Compound, Space group, System, Theory, Remark, Magnetization M [Bohr magnetons per atom], experiment
CrFe₂Ru, P4mm, -, LDA, not the ground state, 1.13, -
Au₅CoCu₄Bi₂, Cm, same cell size and shape as Ni₅CoCu₄Bi₂, GGA-PBEsol, -, 0.06, -
CaFeOS, P2₁, same cell size and shape as CaFeOSe, GGA-PBEsol, -, 0.00, -
UBiTe, P4/nmm, ε_biax = +2% in the (001) plane, HSE, -, 0.94, "unstrained UBiTe (P4/nmm): saturation moment per atom 0.7333 μB (single crystal, along c, 2 K, VSM magnetisation against field)"
Ca₂MnMoO₆, I4/m, -, MS0, doubtful, 0.10, -
MoCo₂Pt, I4/mmm, same cell size and shape as MoCo₂Ni, GGA-PBEsol, -, 0.15, -
NdZnAl, P6̄2m, -, GGA-PBEsol, -, 1.26, -
CaMnO2, P4/mmm, on the lattice of CaFeO2, LDA, -, 0.83, -
TiCo5, F-43m, -, vdW-DF-cx, doubtful, 1.07, -
Co₄AgNi, P6̄m2, -, r2SCAN+rVV10, -, 1.31, -
Fe₄MnPdPt₄Ni₂, P4mm, -, HSE, -, 1.76, -
Mn₃FePt₄, P4/mmm, same cell size and shape as Mn₃FeCo₄, GGA-PBEsol, -, 1.39, -
Pu₂Rh₂In, P4/mbm, -, PBEsol+SOC, -, 1.74, -
CaCo₃CuB, P6/mmm, -, LDA, -, 0.37, -
TiNbMo₂O₆, R3, at a pressure of 10 GPa, MS0, -, 0.29, -
LiFePb2O6, I4/m, -, r2SCAN+rVV10, -, 0.18, -
SmTi₂AlN, P4/mmm, -, GGA-PBEsol, -, 1.20, -
MgCu2-type PuNi₂, -, -, HISS, -, 1.65, -
UWB₄, Cmmm, ε_biax = +2% in the (001) plane, BLYP, doubtful, 0.15, -
Zr₂FeZn₃, P6₃/mmc, -, GGA-PBEsol, -, 0.15, -
CoAg6, R-3m, -, OFR2, -, 0.24, -
HgMn₆Te₇, I4̄m2, -, GGA-PBEsol, -, 2.08, -
neptunium disilicide, C2/c, "(001)-plane biaxial strain: +4.5%, cell clamped out of plane", GGA-PBEsol, -, 0.00, -
V2ZrCo3, P4/mmm, -, HSE, -, 0.82, -